DFT results

According to HSE06@PBE, the (001) facet of low cristobalite (silicon dioxide) (5.2 Å thin film) has an E_vac − E_CBM of 3.7 eV. When SiO2 (amorphous) is measured, the electron affinity is 0.9 eV (300 K, approximate).
According to rev-vdW-DF2, a 2D sheet of Bi3SbTe6 (No. 6) (layer count 1) has an E_vac − E_CBM of 4.5 eV.
At the r2SCAN level, Hf substituting for Zr in D023 ZrAl3 (I4/mmm) (10% Hf) shows a density of states within about 0.4 eV of the Fermi energy of 0.255 states/eV per atom.
At the PBEsol level, the neutral Si vacancy (site 1 of 2) in GeN4Si2 (No. 11) (28-atom supercell) shows a mean outward displacement of first-shell atoms from the defect site of 0.098 angstrom and a largest displacement magnitude among host-lattice atoms of 0.158 angstrom.
According to LDA, GeSSe5Sn2 (No. 8) (remark: doubtful: it includes the strain energy of another functional's geometry) has a formation enthalpy of -0.3 eV atom⁻¹.
At the PBE level, the (11-20) surface of Ta2BP (R-3m) (8.3 Å film) (remark: doubtful: it includes the strain energy of another functional's geometry) shows an E_surf of 2.5 J m⁻².
At the PBE level, a Ge-for-P substitution in In4N3P (No. 215) (on 1 of 4 sublattice sites) shows a substitutional energy of 2.1 eV.
According to HSE06@PBE, Ge3N8Si3 (No. 174) has a calculated largest energy gap near the Fermi level of 4.751 eV and a calculated occupied-unoccupied gap of 4.751 eV.
At the PBE level, the (010) facet of GeSiTi2 (No. 12) (7.3 Å thin film) shows a density of states within about 0.2 eV of the Fermi energy of 0.747 states/eV per atom.
At the rVV10 level, a vanadium-for-Mo substitution in W2MoN3 (tungsten molybdenum nitride) (No. 8) (on 1 of 6 sublattice sites) shows a density of states within about 0.4 eV of the Fermi energy of 0.532 states/eV per atom.
According to HSE06@PBE, a sheet of MoSTe (P-3m1) (4 layers) has a calculated energy band gap of 0.5 eV.
At the LDA level, InSb (indium(III) antimonide) shows an average volume per atom of 34 A^3/atom. In the lab, it shows a volume of 34.12 Å³/atom (diffraction).
According to LDA, the (110) facet of ScInN2 (scandium indium nitride) (No. 123) (11.5 Å thin film) has an E_surf of 1.2 J m⁻².
According to PBE, WP (tungsten monophosphide) (No. 187) has a density of states within about 0.4 eV of the Fermi energy of 0.390 states/eV per atom.
At the PET-OMat-S (machine-learned potential) level, Cs4Sn3PbI12 (Pm) shows a bulk modulus B0 of 9 GPa.
At the r2SCAN level, the (100) facet of Sc3Al2N5 (scandium aluminum nitride) (No. 12) (4.4 Å thin film) shows an E_vac − EF of 3.3 eV.